Simulation summary

Q: What does HSE06 give for LuRbS2 [R-3m, rhombohedral]?
A: The computed minimum direct band gap is 4.13 eV.

Task: estimate the HSE06 result for double perovskite Ba2MnWO6 [Fm-3m].
Answer: computed minimum direct band gap 3.19 eV

Q: What does PBE0 give for ilmenite-type magnesium metastannate [R-3, rhombohedral]?
A: The computed minimum direct band gap is 5.55 eV, the density is 5.64 g cm⁻³ and the E_compound − E_competing phases is 15 meV atom⁻¹.

Task: estimate the HSE06+D3 result for 2H beta-gallium monoselenide.
Answer: computed minimum direct band gap 1.82 eV, density 5.21 g cm⁻³ and E_compound − E_competing phases -88 meV atom⁻¹
Experimentally, it has a smallest direct gap of 1.97 eV (powder, diffuse reflectance) and a density of 5.03 g/cm³ (hexagonal).

Q: What does HSE06 give for antiperovskite Ca3BiN [Pm-3m]?
A: The computed minimum direct band gap is 1.05 eV.

Q: What does HSE06 give for AuCdCsTe2 [Cmme, orthorhombic]?
A: The computed minimum direct band gap is 2.73 eV.

Task: estimate the r²SCANh result for α-sodium aluminum dioxide.
Answer: computed minimum direct band gap 6.87 eV, density 3.66 g cm⁻³ and E_compound − E_competing phases 26 meV atom⁻¹
In experiments on it, the density is 3.61 g/cm³ (α-NaFeO2 type, high-pressure form, synthesised at 110 kbar and 900 C).

Task: estimate the r²SCAN result for BaSr2As2 [P-3m1].
Answer: computed minimum direct band gap 1.79 eV

Q: What does GGA-PBE give for Cd2CaSb2 [P-3m1, trigonal]?
A: The computed minimum direct band gap is 0.22 eV.

Task: estimate the r²SCAN+U result for MnCrO4 [Cmmm].
Answer: computed minimum direct band gap 0.19 eV

Task: estimate the HSE06 result for AlLaGeI2 [R3m, rhombohedral].
Answer: computed minimum direct band gap 2.03 eV

Task: estimate the PBE0 result for MgHfO3 (magnesium hafnate) [R32, rhombohedral].
Answer: computed minimum direct band gap 7.15 eV, density 7.25 g cm⁻³ and E_compound − E_competing phases 66 meV atom⁻¹

Task: estimate the HSE06 result for Ca2HfTiO6 [P21/c].
Answer: computed minimum direct band gap 4.64 eV

Task: estimate the HSE06 result for NbAgRb2S4 [Fddd, orthorhombic].
Answer: computed minimum direct band gap 2.88 eV

Task: estimate the r²SCAN result for CrSrO2 [Amm2, orthorhombic].
Answer: computed minimum direct band gap 1.01 eV

Q: What does HSE06 give for BiLaO2Te [P3m1, trigonal]?
A: The computed minimum direct band gap is 2.51 eV.

Task: estimate the r²SCAN result for AlPdLiF6 [P-31c, trigonal].
Answer: computed minimum direct band gap 2.68 eV

Task: estimate the r²SCAN+rVV10 result for Cu2Hg(CN)4 [P1].
Answer: computed minimum direct band gap 1.92 eV

Q: What does r²SCAN give for BiSrLi [P6_3/mmc, hexagonal]?
A: The computed minimum direct band gap is 1.24 eV.

Q: What does r²SCAN+rVV10 give for Ho3ScS6 [R3] (remark: 4f levels left out)?
A: The computed minimum direct band gap is 2.76 eV.

Task: estimate the HSE06 result for RbPbCl3 (rubidium lead trichloride) [P4/mbm, tetragonal].
Answer: computed minimum direct band gap 4.36 eV

Q: What does HSE06 give for CaHBO3 [P2_1, monoclinic]?
A: The computed minimum direct band gap is 6.50 eV.

Task: estimate the r²SCAN result for In2SiTe5 [Imm2, orthorhombic].
Answer: computed minimum direct band gap 0.29 eV

Task: estimate the HSE06 result for MnSbF8 [C2, monoclinic].
Answer: computed minimum direct band gap 4.97 eV and density 3.81 g cm⁻³